Simulation summary

We ran DFT-PBEsol on Sr2HfTiO6 [Amm2] and found that its conduction-band effective mass is 2.14 mₑ.

We ran PW91 on SnBeS2 [P-6m2] and found that its conduction-band effective mass is 0.99 mₑ.

When α-Ga2O3 [R-3c] (+2% uniaxial strain along [0001], other dimensions held) is calculated with DFT-PBEsol, the conduction-band effective mass is 0.22 mₑ. Experimentally, Ga2O3 (alpha (corundum, rhombohedral), R-3c) has an electron mass of 0.316 m_e (film, along c, infrared ellipsometry).

We ran DFT-r2SCAN on SiGe5N8 [Pm, no. 6] (+1.5% biaxial strain in the (001) plane) and found that its conduction-band effective mass is 0.28 mₑ.

When titania (TiO2) [P3_221, no. 154] is calculated with GFN1-xTB (tight binding), the conduction-band effective mass is 2.01 mₑ. In experiments on TiO2 (anatase, I41/amd), the electron mass is 1 m_e (smallest effective mass, slightly oxygen-deficient).

When zirconium titanate (ZrTiO4) [Cmmm, no. 65] (+2% biaxial strain in the (001) plane, other dimensions held) is calculated with DFT-PBEsol (remark: doubtful), the conduction-band effective mass is 0.92 mₑ.

We ran revPBE on NaCu3HfSe4 [P-43m] and found that its conduction-band effective mass is 0.29 mₑ.

We ran DFT-PBE on Ba2SnTiO6 [P4/mmm] (+0.5% biaxial strain in the (110) plane) and found that its conduction-band effective mass is 0.67 mₑ.

When InBAlN3 [P3m1] is calculated with DFT-PBEsol, the conduction-band effective mass is 0.27 mₑ.

We ran DFT-PBE on BST 50/50 (BaSrTi2O6) [Amm2, no. 38] (+1.5% uniaxial strain along [001], other dimensions held) and found that its conduction-band effective mass is 0.66 mₑ.

When alpha-tin(II) sulfide [Pnma, no. 62] is calculated with DFT (LDA), the conduction-band effective mass is 0.18 mₑ. As measured, it has an electron mass of 0.45 m_e (orthorhombic, density-of-states).

We ran DFT-r2SCAN on lanthanum scandium oxide (LaScO3) [P3m1, no. 156] and found that its conduction-band effective mass is 1.76 mₑ.

We ran DFT-PBEsol on LaSb5O12 [R-3m] (+0.5% biaxial strain in the (0001) plane) and found that its conduction-band effective mass is 1.34 mₑ.

We ran DFT (LDA) on WMoO6 [Pm, no. 6] (remark: doubtful) and found that its conduction-band effective mass is 0.67 mₑ.

When stannic oxide (SnO2) [P3_221, no. 154] is calculated with GLLB-SC, the conduction-band effective mass is 0.40 mₑ. Experiment gives SnO2 (P42/mnm) an electron mass of 0.3 m_e (density-of-states).

When Ba2ZrPbO6 [P4/mmm] (-1% biaxial strain in the (110) plane) is calculated with vdW-DF-C09, the conduction-band effective mass is 0.28 mₑ.

When lead zirconate titanate 50/50 (Pb2ZrTiO6) [Pmm2, no. 25] (started as Pmm2) is calculated with DFT-r2SCAN (remark: doubtful), the conduction-band effective mass is 1.16 mₑ.

When NaO3Cl [P2_1/m, no. 11] is calculated with PBEsol+D3(BJ), the conduction-band effective mass is 2.49 mₑ.

When Cd6S3Se2Te [Cm] (-1.5% uniaxial strain along [001]) is calculated with DFT-PBEsol (remark: doubtful: the differences between the cells may be largely numerical noise or rounding), the conduction-band effective mass is 0.08 mₑ.

When Cd3SnSe3Te [P3m1] is calculated with DFT-PBE, the conduction-band effective mass is 0.12 mₑ.

We ran DFT-PBEsol on LiSbZr2O6 [C2/m] and found that its conduction-band effective mass is 0.79 mₑ.

When AgSbCl4 [C2/m, no. 12] (+3% biaxial strain in the (100) plane) is calculated with PBE+D3(BJ) (remark: doubtful), the conduction-band effective mass is 0.81 mₑ.

We ran rev-vdW-DF2 on boron nitride (BN) [Fmm2, no. 42] (-2% uniaxial strain along [010]) and found that its conduction-band effective mass is 0.47 mₑ.

When Ga2AlAs3 [P3m1] (on the lattice of Ga2AlP3) is calculated with DFT-r2SCAN, the conduction-band effective mass is 0.32 mₑ.

We ran PBE+D3 on PbSnCl6 [R3, no. 146] and found that its conduction-band effective mass is 1.52 mₑ.

We ran DFT-PBEsol on Ge2Si3 [R3m] (+3% biaxial strain in the (0001) plane, other dimensions held) (remark: doubtful) and found that its conduction-band effective mass is 0.13 mₑ.

We ran GLLB-SC on ZnHgSSe [P3m1, no. 156] and found that its conduction-band effective mass is 0.08 mₑ.

When rock-salt LiCl [Fm-3m] (at 6 GPa) is calculated with DFT (LDA), the conduction-band effective mass is 0.39 mₑ.

We ran DFT-PBE on CdZnIn4O8 [F-43m, no. 216] and found that its conduction-band effective mass is 0.16 mₑ.

We ran DFT (LDA) on rhombohedral barium titanium oxide (+2.4% biaxial strain in the (0001) plane, other dimensions held) and found that its conduction-band effective mass is 1.35 mₑ. Experimentally, unstrained BaTiO3 (phase not stated) has an electron mass of 10 m_e (smallest effective mass, slightly oxygen-deficient).

When ScPbAsBr2 [P-6m2, no. 187] is calculated with r2SCAN+rVV10 (remark: doubtful), the conduction-band effective mass is 0.39 mₑ.

We ran DFT-PBE on gahnite (zinc aluminate) (-3% biaxial strain in the (001) plane) and found that its conduction-band effective mass is 0.35 mₑ.